Within DFT (r2SCAN), titanium gallium antimonide (Ti4GaSb) (P4/mcc, #124) is found to have a Vzz(Ti) of 0.84 ×10²¹ V/m², a ηQ(Ti) of 0.66, a Ti quadrupolar coupling magnitude of 5.00 MHz, a highest nuclear quadrupole resonance frequency of titanium of 1.02 MHz, a Vzz(Ga) of 6.65 ×10²¹ V/m² and a ηQ(Ga) of 0.00.
Within DFT (r2SCAN), Ge4Si2Sr3 (C2/m, #12) is found to have a Vzz(Si) of 3.01 ×10²¹ V/m² and a ηQ(Si) of 0.19.
Within r2SCAN+U, CaMo2O2(PO4)2 (C2/c) is found to have a Vzz(Ca) of 1.27 ×10²¹ V/m², a ηQ(Ca) of 0.70, a Ca quadrupolar coupling magnitude of 1.25 MHz, a highest nuclear quadrupole resonance frequency of calcium of 0.254 MHz, a Vzz(P) of -1.06 ×10²¹ V/m² and a ηQ(P) of 0.95.
Within DFT (r2SCAN), CaLaZn2Ga2 intermetallic (P-3m1, #164) is found to have a Vzz(Ca) of -0.20 ×10²¹ V/m², a ηQ(Ca) of 0.00, a Ca quadrupolar coupling magnitude of 0.194 MHz, a highest nuclear quadrupole resonance frequency of calcium of 0.041 MHz, a Vzz(La) of 2.13 ×10²¹ V/m² and a ηQ(La) of 0.00.
yttrium zirconium silicide (Y4ZrSi3) (P-31m, #162) was studied in DFT (r2SCAN), where its Vzz(Zr) equals 2.36 ×10²¹ V/m², its ηQ(Zr) equals 0.00, its Zr quadrupolar coupling magnitude equals 10.1 MHz, its highest nuclear quadrupole resonance frequency of zirconium equals 3.02 MHz, its Vzz(Si) equals 3.18 ×10²¹ V/m² and its ηQ(Si) equals 0.06.
WPd6Ga intermetallic (P4/mmm, #123) was studied in DFT (r2SCAN), where its Vzz(W) equals 2.46 ×10²¹ V/m², its ηQ(W) equals 0.00, its Vzz(Ga) equals 0.35 ×10²¹ V/m², its ηQ(Ga) equals 0.00, its Ga quadrupolar coupling magnitude equals 1.46 MHz and its highest nuclear quadrupole resonance frequency of gallium equals 0.730 MHz.
F3H6InN2 (C2/m, #12) was studied in r2SCAN+rVV10, where its Vzz(In) equals 12.8 ×10²¹ V/m², its ηQ(In) equals 0.92, its In quadrupolar coupling magnitude equals 238 MHz, its highest nuclear quadrupole resonance frequency of indium equals 36.8 MHz, its Vzz(N) equals -4.27 ×10²¹ V/m² and its ηQ(N) equals 0.38.
LaO8Sb2Y (I-4, #82) was studied in DFT (r2SCAN), where its Vzz(La) equals -2.92 ×10²¹ V/m², its ηQ(La) equals 0.00, its La quadrupolar coupling magnitude equals 14.6 MHz, its highest nuclear quadrupole resonance frequency of lanthanum equals 3.12 MHz, its Vzz(Y) equals -0.113 ×10²¹ V/m² and its ηQ(Y) equals 0.00.
Within r2SCAN+U, Ba3Hf2MoO9 (C2/m) is found to have a Vzz(Hf) of -3.48 ×10²¹ V/m², a ηQ(Hf) of 0.22, a Hf quadrupolar coupling magnitude of 284 MHz, a highest nuclear quadrupole resonance frequency of hafnium of 60.5 MHz, a Vzz(Mo) of -10.3 ×10²¹ V/m² and a ηQ(Mo) of 0.06.
Within r2SCAN+rVV10, ClCs4P (R-3m, #166) is found to have a Vzz(P) of 0.84 ×10²¹ V/m², a ηQ(P) of 0.00, a Vzz(Cl) of -1.20 ×10²¹ V/m², a ηQ(Cl) of 0.00, a Cl quadrupolar coupling magnitude of 2.37 MHz and a highest nuclear quadrupole resonance frequency of chlorine of 1.19 MHz.
Within r2SCAN+rVV10, barium chromium telluride (Ba2CrTe3) (Pnma, #62) is found to have a Vzz(Cr) of 2.28 ×10²¹ V/m², a ηQ(Cr) of 0.24, a Cr quadrupolar coupling magnitude of 8.28 MHz and a highest nuclear quadrupole resonance frequency of chromium of 4.18 MHz.
GdPt4In (F-43m) was studied in DFT (r2SCAN), where its Vzz(Gd) equals 0.00 ×10²¹ V/m² and its Vzz(In) equals 0.00 ×10²¹ V/m².
K2Li3FeO4 (P21/c) was studied in r2SCAN+U, where its Vzz(Fe) equals 3.63 ×10²¹ V/m² and its ηQ(Fe) equals 0.31.
Within r2SCAN+rVV10, Bi2SSe2 (Pnma, #62) is found to have a Vzz(S) of -7.55 ×10²¹ V/m², a ηQ(S) of 0.43, a S quadrupolar coupling magnitude of 12.7 MHz and a highest nuclear quadrupole resonance frequency of sulfur of 6.53 MHz.
Within DFT (r2SCAN), YSc7 intermetallic (Fm-3m, #225) is found to have a Vzz(Y) of 0.20 ×10²¹ V/m² and a ηQ(Y) of 0.00.
Within DFT (r2SCAN), lead magnesium oxide (PbMgO3) (R3c, #161) is found to have a Vzz(Pb) of 13.8 ×10²¹ V/m², a ηQ(Pb) of 0.00, a Vzz(Mg) of 0.42 ×10²¹ V/m², a ηQ(Mg) of 0.00, a Mg quadrupolar coupling magnitude of 2.04 MHz and a highest nuclear quadrupole resonance frequency of magnesium of 0.612 MHz.
Within DFT (r2SCAN), yttrium palladium antimonide (YPd7Sb2) (I4/mmm, #139) is found to have a Vzz(Y) of -0.25 ×10²¹ V/m², a ηQ(Y) of 0.00, a Vzz(Sb) of -4.34 ×10²¹ V/m², a ηQ(Sb) of 0.00, a Sb quadrupolar coupling magnitude of 57.0 MHz and a highest nuclear quadrupole resonance frequency of antimony of 17.1 MHz.
Within DFT (r2SCAN), w-BN (P63mc) is found to have a Vzz(B) of 0.078 ×10²¹ V/m², a ηQ(B) of 0.00, a B quadrupolar coupling magnitude of 0.077 MHz, a highest nuclear quadrupole resonance frequency of boron of 0.038 MHz, a Vzz(N) of 0.45 ×10²¹ V/m² and a ηQ(N) of 0.00. Measurements on BN (P63/mmc) find a quadrupole coupling of 2.922 MHz (for B, for ¹¹B, at room temperature, by nuclear quadrupole resonance, on a flake about 30 nm thick).
Within DFT (r2SCAN), K2Ga2As2O (C2/m) is found to have a Vzz(K) of 0.39 ×10²¹ V/m², a ηQ(K) of 0.85, a K quadrupolar coupling magnitude of 0.562 MHz, a highest nuclear quadrupole resonance frequency of potassium of 0.313 MHz, a Vzz(Ga) of 2.04 ×10²¹ V/m² and a ηQ(Ga) of 0.29.
Within r2SCAN+U+rVV10, FMoO (C2/m, #12) is found to have a Vzz(Mo) of 5.73 ×10²¹ V/m², a ηQ(Mo) of 0.02, a Mo quadrupolar coupling magnitude of 3.05 MHz, a highest nuclear quadrupole resonance frequency of molybdenum of 0.915 MHz, a Vzz(O) of -4.73 ×10²¹ V/m² and a ηQ(O) of 0.24.
Ta3Mn2Rh intermetallic (P4/mmm, #123) was studied in DFT (r2SCAN), where its Vzz(Mn) equals 0.49 ×10²¹ V/m², its ηQ(Mn) equals 0.00, its Mn quadrupolar coupling magnitude equals 3.93 MHz, its highest nuclear quadrupole resonance frequency of manganese equals 1.18 MHz, its Vzz(Rh) equals -2.85 ×10²¹ V/m² and its ηQ(Rh) equals 0.00.
Within DFT (r2SCAN), YPd4Sn12 intermetallic (Im-3, #204) is found to have a Vzz(Y) of 0.00 ×10²¹ V/m², a Vzz(Pd) of 2.55 ×10²¹ V/m², a ηQ(Pd) of 0.00, a Pd quadrupolar coupling magnitude of 40.7 MHz, a highest nuclear quadrupole resonance frequency of palladium of 12.2 MHz and a Vzz(Sn) of -8.29 ×10²¹ V/m².
CrO8P2Y (P-3m1, #164) was studied in r2SCAN+U, where its Vzz(P) equals -2.28 ×10²¹ V/m² and its ηQ(P) equals 0.00.
Within DFT (r2SCAN), CrLa2O2Se2 (P-1, #2) is found to have a Vzz(Se) of -4.70 ×10²¹ V/m² and a ηQ(Se) of 0.77.